Calculated properties

| Compound | Space group | Case | Theory | Volume [Å³ per atom] | lab value |
|---|---|---|---|---|---|
| monoclinic La15GdO24 | C2 | - | r²SCAN | 18.2 | - |
| ThCr2Si2-type BaCo2As2 | - | - | r²SCAN | 19.8 | - |
| rhombohedral Sr3InCrO6 | R-3c | - | r2SCAN+U | 13.8 | - |
| trigonal YHf2N3 | P-3m1 | - | r²SCAN | 12.4 | - |
| CaBi2O6 | P-31m | - | r²SCAN | 14.7 | - |
| Ir0.746Pt0.254 | Fm-3m | random alloy | r²SCAN | 14.5 | - |
| AgAl0.75Ga0.25Se2 | I-42d | random alloy | r²SCAN | 24.7 | - |
| tetragonal BaSrGa | I4mm | - | r2SCAN+rVV10 | 39.6 | - |
| monoclinic Cs2Ge2Se5 | C2/c | - | r2SCAN+rVV10 | 34.7 | - |
| monoclinic ZrCr5P3 | P2_1/m | - | r²SCAN | 13.3 | volume 13.13 Å³/atom (293 K, diffraction) |
| Sn(S0.7405Te0.2595)2 | P-3m1 | random alloy | r2SCAN+rVV10 | 26.1 | - |
| α-AgSbS2 | C2/c | - | r²SCAN | 24.3 | volume 23.17 Å³/atom (diffraction) |
| CuGa0.25Fe0.75S2 | I-42d | random alloy | r²SCAN | 18.2 | - |
| rhombohedral As4Se3 | R-3m | - | r2SCAN+rVV10 | 22.9 | - |
| MoWB (50% Mo) | Cmcm | random alloy | r²SCAN | 10.3 | - |
| tetragonal KReO2F4 | P-42_1m | - | r2SCAN+rVV10 | 17.2 | - |
| ZrSe2.25S0.75 | P2_1/m | random alloy | r2SCAN+rVV10 | 23.4 | - |
| Co3CrO8 | C2/m | - | r2SCAN+U+rVV10 | 10.1 | - |
| TaNbC | P3m1 | - | r²SCAN | 14.0 | - |
| cubic perovskite BaNbO3 | - | - | r²SCAN | 13.8 | volume 13.18 Å³/atom (diffraction) |
| trigonal Sc3N2 | P-3m1 | - | r²SCAN | 14.1 | - |
| GdTi0.875Sc0.125O3 | Pnma | random alloy | r2SCAN+U | 11.9 | - |
| LaAu2Sn2 | P4/nmm | - | r²SCAN | 24.5 | - |
| Cu2ZnGe0.125Sn0.875S4 | I-42m | random alloy | r²SCAN | 19.6 | - |
| rhombohedral Cr3N2 | R-3c | - | r²SCAN | 9.8 | - |
| monoclinic TaTcS4 | Pm | - | r2SCAN+rVV10 | 18.3 | - |
| tetragonal Cu2WTe4 | P-42m | - | r2SCAN+rVV10 | 28.3 | - |
| tetragonal Al2S3 | I4_1/amd | - | r²SCAN | 18.6 | - |
| SrGaAl3O7 | C2/c | random alloy | r²SCAN | 13.4 | - |
| GeSnSe (62.5% Ge) | Pnma | random alloy | r2SCAN+rVV10 | 25.1 | - |
| monoclinic Ta2VTe6 | C2/m | - | r2SCAN+rVV10 | 27.5 | - |
| rhombohedral CuCrS2 | R3m | - | r²SCAN | 16.3 | volume 16.35 Å³/atom (300 K, diffraction) |